DFT results

HSE06 predicts that a lead substitutional on molybdenum (site 1 of 2) in β-magnesium molybdate (1 in 4) (remark: doubtful) has a calculated largest gap near E_F of 2.967 eV. Measurements on undoped MgMoO4 (C2/m) find a band gap of 4.97 eV (single crystal, optical absorption edge).

PBEsol gives a neutral aluminum vacancy in InAlPAs (I212121) (32-atom cell) a calculated largest gap near E_F of 0.884 eV and a calculated energy of the lowest unoccupied state relative to the highest occupied state of 0.000 eV.